HSE06+D3 predicts that MgGeO3 [P21/m] (+2.4% biaxial strain in the (001) plane) has a computed E$_{g}$^dir of 5.126 eV, an E$_{strain}$ of 10.73 meV/atom and a half-trace of the in-plane stress tensor (compression negative) of 6.049 GPa. In the lab, unstrained MgGeO3 (Pbca) shows an optical gap of 5.68 eV (polycrystal, 295 K, diffuse reflectance). DD-r2SCANH predicts that Y$_{2}$H$_{2}$SeS$_{3}$ [Pm] (-1.5% [010] uniaxial strain) has a computed E$_{g}$^dir of 3.836 eV. GW (G0W0@HSE06) predicts that In5GaN6 [P31m] has a computed E$_{g}$^dir of 0.854 eV. DFT-HSE06 gives Hf$_{2}$SnS$_{3}$Se$_{3}$ [P3m1] a computed E$_{g}$^dir of 1.727 eV. DFT-r2SCAN predicts that RbY$_{2}$InS$_{4}$ [P$\bar{6}$m2] (-2% (11$\bar{2}$0) biaxial strain) has a computed E$_{g}$^dir of 2.444 eV. DD-PBE0 predicts that AlB$_{3}$N$_{4}$ [Pm] (-1.5% [001] uniaxial strain, lateral dimensions fixed) has a computed E$_{g}$^dir of 5.195 eV. DFT-HSE06 gives Na$_{5}$H$_{4}$Cl [Immm] a computed E$_{g}$^dir of 4.930 eV, a Voigt–Reuss–Hill shear modulus of 17.20 GPa, an aggregate Young's modulus Y (VRH) of 41.50 GPa, a ν$_{H}$ of 0.206, a longitudinal wave velocity of the polycrystalline aggregate of 5.421 km s⁻¹ and a polycrystalline transverse sound velocity of 3.298 km s⁻¹. TPSSh predicts that ScAgSe$_{2}$ [P3m1] (using the ScAgS$_{2}$ cell parameters) has a computed E$_{g}$^dir of 2.071 eV. r2SCAN+D3(BJ)-ATM predicts that BaTa$_{2}$O$_{6}$ [C2/m] has a computed E$_{g}$^dir of 4.632 eV. Measurements on BaTa2O6 (tetragonal, P4/mbm) find a band gap of 3.8 eV. HISS predicts that AgCuGa2Te3S [Cm] (+3% biaxial strain in the (001) plane, other dimensions held) has a computed E$_{g}$^dir of 0.762 eV, an E$_{strain}$ of 17.74 meV/atom and a half-trace of the in-plane stress tensor (compression negative) of 3.438 GPa. WC gives rhombohedral perovskite KNbO$_{3}$ (+2.4% (11$\bar{2}$0) biaxial strain) a computed E$_{g}$^dir of 3.228 eV. DFT-r2SCAN gives AgZn$_{2}$GaS$_{4}$ [I$\bar{4}$2m] a computed E$_{g}$^dir of 2.034 eV. DD-RSH-CAM predicts that ordered Mg$_{0.5}$Hg$_{0.5}$O [R$\bar{3}$m] (+2.4% [0001] uniaxial strain) has a computed E$_{g}$^dir of 4.288 eV. DFT-HSE06 predicts that CsK$_{2}$TlCl$_{4}$ [P2/m] (+0.8% (001) biaxial strain) has a computed E$_{g}$^dir of 5.182 eV, an E$_{strain}$ of 0.305 meV/atom and a half-trace of the in-plane stress tensor (compression negative) of 0.171 GPa. DFT-r2SCAN predicts that Ba$_{5}$Nb$_{4}$O$_{15}$ [P$\bar{3}$m1] has a computed E$_{g}$^dir of 3.231 eV. When it is measured, the smallest direct gap is 3.9 eV (powder, diffuse reflectance). DFT-HSE06 predicts that ordered Mg$_{0.6}$Zn$_{0.4}$Se$_{0.4}$Te$_{0.6}$ [Imm2] has a computed E$_{g}$^dir of 2.564 eV. DFT-r2SCAN predicts that Ba$_{2}$ZnF$_{6}$ [P$\bar{3}$m1] (-1.5% [0001] uniaxial strain) has a computed E$_{g}$^dir of 6.780 eV. optB88-vdW gives Ba$_{2}$ZrSnN$_{4}$ [I$\bar{4}$] a computed E$_{g}$^dir of 1.998 eV. B1WC predicts that ZrOHI [R$\bar{3}$m] (using the ThOHI cell parameters) has a computed E$_{g}$^dir of 3.494 eV. GW (G0W0@PBEsol) predicts that Si2N2O [Cmc21] (+1.6% biaxial strain in the (100) plane) has a computed E$_{g}$^dir of 6.920 eV. DFT-PBEsol predicts that MgTiN$_{2}$ [Pmmn] has a computed E$_{g}$^dir of 0.699 eV. DFT-HSE06 predicts that Cu$_{2}$ZnY$_{2}$Se$_{5}$ [Cm] has a computed E$_{g}$^dir of 2.092 eV. DFT-HSE06 predicts that Al2PAsO8 [Cmmm] (+1.2% shear strain between [001] and [100]) has a computed E$_{g}$^dir of 4.133 eV, an E$_{strain}$ of 0.941 meV/atom and a σ$_{shear}$ of 2.980 GPa. r2SCAN0 predicts that InGa3N4 [Amm2] has a computed E$_{g}$^dir of 2.929 eV. When In0.25Ga0.75N (alloy, wurtzite, P63mc) is measured, the band gap is 2.71 eV (film, spectroscopic ellipsometry). PBEsol0 gives NaLuO2 [P63/mmc] a computed E$_{g}$^dir of 5.906 eV. B3LYP gives CN$_{6}$O [Pnma] (pressurized to 4 GPa) a computed E$_{g}$^dir of 4.994 eV. MS2 gives YCuOSe [P4/nmm] a computed E$_{g}$^dir of 1.476 eV. Experiment gives it an optical gap of 2.58 eV (tetragonal, powder, direct, diffuse reflection). PBEsol+D3 predicts that ordered Mg$_{0.4}$Cd$_{0.4}$Hg$_{0.2}$Te [Imm2] (-0.8% (100) biaxial strain) has a computed E$_{g}$^dir of 0.925 eV. DFT-HSE06 predicts that CsTlZrF$_{6}$ [P312] has a computed E$_{g}$^dir of 6.385 eV. evGW0@r2SCAN gives SrCaAuP [F-43m] a computed E$_{g}$^dir of 1.068 eV. GFN1-xTB (tight binding) predicts that B$_{3}$NP$_{2}$ [Imm2] (+3.6% [001] uniaxial strain) has a computed E$_{g}$^dir of 2.286 eV. DFT-PBEsol gives Na$_{2}$Ga$_{2}$OSe$_{3}$ [C2] a computed E$_{g}$^dir of 1.899 eV.